First-principles data

formula; space group; case; theory; remark; atomic volume [A^3/atom]; measured
CaSrPI; Pmm2, orthorhombic; at 4.5 GPa; PBE+D3(BJ); -; 35.7; -
PtCu3; Pm-3m; -; r²SCAN+SOC; -; 12.5; -
Bi₄Pb₇Se₁₃; C2/m, monoclinic; -1% uniaxial strain parallel to [100]; DFT (LDA); -; 27.5; unstrained Bi4Pb7Se13 (C2/m): volume 28.43 Å³/atom (100 K, diffraction)
Ba2TiSnO6; P4/mmm; +3% uniaxial strain along [110]; DFT-PBEsol; -; 13.5; -
hexagonal rhenium diboride; -; at 8 GPa; DFT (LDA); -; 8.6; ReB2 (P63/mmc) at ambient pressure: volume 9.08 Å³/atom (diffraction)
TiAl (titanium monoaluminide); I4₁/amd, tetragonal; -; DFT-PBE; -; 16.4; -
CuLi₄F₅; I4/mmm, tetragonal; -; SevenNet-l3i5 (machine-learned potential); -; 9.6; -
Ti₃SrBa₂O₉; Amm2, orthorhombic; -0.75% uniaxial strain parallel to [100]; DFT-PBE; -; 13.1; -
nickel(II) orthosilicate spinel; -; spin polarisation off; DFT-PBEsol; -; 9.1; Ni2SiO4 (Fd-3m): volume 9.30 Å³/atom (293 K, diffraction)
Ni₂MnGe₂; Cmcm, orthorhombic; -; PET-OMat-S (machine-learned potential); -; 14.1; -
rock-salt germanium monoselenide; Fm3̄m, cubic; -; DFT-PBEsol; -; 21.5; GeSe (Pnma): volume 22.91 Å³/atom (diffraction)
Mo₃W₄; I4mm, tetragonal; -; DFT-PBEsol; -; 15.9; -
Mn₂CaBaO₆; P4/mmm, tetragonal; +1% biaxial strain parallel to (001); DFT-PBE; not the ground state; 11.7; -
ZrSi₂O₆; C222, orthorhombic; +1.5% biaxial strain parallel to (001); rigid-ion Morse (force field); -; 17.9; -
WP₂ (tungsten diphosphide); C2/m, monoclinic; +1.2% uniaxial strain parallel to [001]; DFT-PBE; -; 14.9; unstrained WP2 (C2/m): volume 14.60 Å³/atom (diffraction)
ScAlN2; P3m1; +3% biaxial strain in the (0001) plane; DFT-r2SCAN; -; 12.5; -
TiHfPb₂O₆; P4/mmm, tetragonal; -; MACE-MPA-0 (machine-learned potential); -; 13.5; -
NbScB₄; P6/mmm, hexagonal; -; DFT (LDA); -; 9.1; -
V3S4; P63/m; -0.8% uniaxial strain along [11-20]; CHGNet 0.3.0 (machine-learned potential); -; 16.6; unstrained V3S4 (P63/m): volume 16.99 Å³/atom (295 K, diffraction)
TiMg₂GeO₆; R3, rhombohedral; +1% biaxial strain parallel to (0001); DFT-PBEsol; -; 10.1; -
Al₄YN₅; R3̄m, rhombohedral; -1% biaxial strain parallel to (101̄0); PET-MAD-S 1.6+D3(BJ) (machine-learned potential); -; 9.2; -
chalcopyrite copper gallium disulfide; -; -; PET-MAD-S 1.6+D3(BJ) (machine-learned potential); -; 18.3; volume 18.72 Å³/atom (diffraction)
WTiN₂; R3̄m, rhombohedral; -; r²SCAN+rVV10; -; 9.7; -
PbSc2HfO6; P4/mmm; -; DFT-PBE; -; 12.8; -
Mo₃W; P2/m, monoclinic; +1.5% uniaxial strain parallel to [100]; PET-OMat-S (machine-learned potential); -; 16.0; -
Nb₃CS₂; P3̄m1, trigonal; at 12 GPa; PET-OMat-S (machine-learned potential); -; 13.9; -
Mg₂SSe; P4̄m2, tetragonal; +1.6% uniaxial strain parallel to [001]; r²SCAN+D3(BJ); -; 24.1; -
Pb₃Sn₃Si₂; P3m1, trigonal; -; PET-OMAD-S (machine-learned potential); -; 32.9; -
ZrHf₃O₈; P4̄m2, tetragonal; -; DFT-PBEsol; -; 10.9; -
Ga₃AlAs₃Bi; Amm2, orthorhombic; -; r²SCAN+D4; -; 24.7; -
CuAgCr2Ti2S8; Imm2; -; DFT-PBEsol; -; 17.6; -
SnSi₃O₈; P4̄m2, tetragonal; -; SevenNet-0 (machine-learned potential); -; 19.8; -